Simulation summary

With WC, we obtain for Sr substituting for K (8-fold site) in K2P3 (Fddd) (1 in 16) a calculated widest gap in the density of states around E_F of 0.625 eV and a calculated energy separation between the highest filled and lowest empty states of 0.000 eV.
With RS-DDH, we obtain for P substituting for N (site 2 of 3) in Ba2VN3 (Cmce) (1 in 12) a calculated widest gap in the density of states around E_F of 2.280 eV and a calculated energy separation between the highest filled and lowest empty states of 2.280 eV.
With r²SCAN, we obtain for the (001) face of monoclinic GaNbO4 (P2/c) (9.9 Å film) an electron affinity (EA) of 4.16 eV.
With PET-OMAD-S (machine-learned potential), we obtain for tetragonal Sr2PdAg (P4/mmm) a lowest zone-center optical phonon frequency (negative if imaginary) of 65.33 1/cm.
Calculations on In substituting for Sn (next to 4 S and 2 Te) in Sn3PtS6Te2 (Cm) (1 in 12) with GGA-PBEsol yield a calculated energy separation between the highest filled and lowest empty states of 0.000 eV.
Calculations on ZrIrRhIn (I-4m2) with r2SCAN+D3(BJ)-ATM+SOC yield a mean density of states in a window of roughly ±0.4 eV centred on E_F of 0.291 states/eV per atom.
With BEEF-vdW, we obtain for Ti2NbCN2 (I4mm) a mean density of states in a window of roughly ±0.2 eV centred on E_F of 0.333 states/eV per atom.
Calculations on the (110) surface of ScTiNi2 (P4/mmm) (4.3 Å film) with BEEF-vdW yield a mean density of states in a window of roughly ±0.2 eV centred on E_F of 1.127 states/eV per atom.
With HISS, we obtain for Co substituting for Pd (next to 6 Au, 2 Cr and 4 Pd) in CrPd3Au2 (P2/m) (1 in 12) a mean density of states in a window of roughly ±0.4 eV centred on E_F of 0.239 states/eV per atom, a spin polarization ratio near the Fermi energy of -5.15 %, a net μ_spin per cell of 2.882 Bohr magnetons and a maximum local spin moment of 3.716 Bohr magnetons.
Calculations on the (100) face of tetragonal Sr2MnO3Cl (P4/nmm) (3.9 Å film) with HISS yield a magnetization M of 0.57 μB per atom.
With HSE, we obtain for a two-dimensional structure of monoclinic CdMn2Br6 (C2/m) (2 layers) an electron affinity (EA) of 3.25 eV.
With r2SCAN+D3(BJ), we obtain for monoclinic AsSb2P3 (Cm) a V/N of 24.8 Å3/atom.
Calculations on a substitutional zinc impurity at the gallium site (site 4 of 5) in monoclinic InGa5PAs5 (Pm) (1 in 10) with optB88-vdW yield a calculated widest gap in the density of states around E_F of 0.264 eV and a calculated energy separation between the highest filled and lowest empty states of 0.000 eV.
Calculations on cubic Sr2TiRuO6 (Fm-3m) with PBEsol+DMFT yield a largest long-lived d-shell local moment in the paramagnetic state of 1.531 Bohr magnetons and a maximum equal-time d-shell moment of 1.978 Bohr magnetons.
With r²SCAN, we obtain for the (0001) face of hexagonal TaRu3 (P63/mmc) (6.5 Å film) a workfunction of 4.61 eV.
Calculations on rhombohedral CoAg2Cu (R3m) with r2SCAN+rVV10 (remark: doubtful: it includes the strain energy of another functional's geometry) yield an enthalpy of formation of 0.25 eV per atom.
With r²SCAN, we obtain for the (110) face of cubic ScZrRh2 (Fm-3m) (6.8 Å film) a mean density of states in a window of roughly ±0.2 eV centred on E_F of 0.728 states/eV per atom.
Calculations on the (110) face of tetragonal MnFe2CoNi2 (P4mm) (6.9 Å film) with GGA-PBEsol (remark: doubtful) yield a mean density of states in a window of roughly ±0.2 eV centred on E_F of 1.245 states/eV per atom.
With HSE, we obtain for a substitutional antimony impurity at the sulfur site (site 3 of 4) in monoclinic Hg2Zn3S4Se (Cm) (1 in 20) a substitutional energy of 2.74 eV.
With r²SCAN, we obtain for a neutral missing germanium atom in tetragonal ZrCuGaGe (P4/nmm) (32-atom cell, from the pure elements) a defect formation enthalpy ΔH_f of 2.58 eV.
With r²SCAN, we obtain for ZrIrPtZn (I-4m2) a mean density of states in a window of roughly ±0.4 eV centred on E_F of 0.294 states/eV per atom.
With r²SCAN, we obtain for CrSbS3 (Pnma) a magnetization M of 0.60 μB per atom.
Calculations on a neutral Sn interstitial in Mg3Ga2SnO8 (Cm) (28-atom cell, from the pure elements) with optB88-vdW (remark: doubtful: it includes the strain energy of another functional's geometry) yield a defect formation enthalpy ΔH_f of 7.45 eV.
With GGA-PBEsol, we obtain for a neutral missing iridium atom (12-fold site) in hexagonal Laves phase MgIr2 (36-atom cell, Ir-rich) a defect formation enthalpy ΔH_f of 1.28 eV.
With r²SCAN, we obtain for Ga3AlAs4 (P-4m2) a calculated widest gap in the density of states around E_F of 1.266 eV and a calculated energy separation between the highest filled and lowest empty states of 1.266 eV. Experiment gives Ga0.75Al0.25As (alloy, F-43m) a band gap of 1.81 eV (film, 300 K, direct, reflectivity).
With r2SCAN+SOC, we obtain for the (10-10) surface of Ti3W3Al2 (R32) (8.2 Å film) a calculated bandgap of 0.00 eV.
With r²SCAN, we obtain for the (101) face of scheelite-type LiBiF4 (9.6 Å film) an electron affinity (EA) of 1.59 eV.
Calculations on triclinic CuAg3Cd2Ge2S2Te6 (P1) with r²SCAN yield a V/N of 28.7 Å3/atom.
With LDA, we obtain for rhombohedral ordered Mg0.25Zn0.75Rh (R-3m) a mean density of states in a window of roughly ±0.2 eV centred on E_F of 0.759 states/eV per atom.
Calculations on the (001) face of orthorhombic MgHf2O5 (Cmcm) (15.5 Å film) with GGA-PBEsol yield a calculated bandgap of 3.69 eV.
With PBEsol+D3(BJ), we obtain for monoclinic ordered CdTe0.75Se0.25 (Cm) an enthalpy of formation of -0.27 eV per atom.
Calculations on cubic SmN (Fm-3m) with HSE (remark: doubtful: the run may have ended in a false, metastable or unconverged electronic or spin state) yield a mean density of states in a window of roughly ±0.4 eV centred on E_F of 1.026 states/eV per atom, a spin polarization ratio near the Fermi energy of 100 % and a maximum local spin moment of 5.260 Bohr magnetons. As measured, SmN (Fm-3m) has an ordered moment of 0.035 μB (for Sm).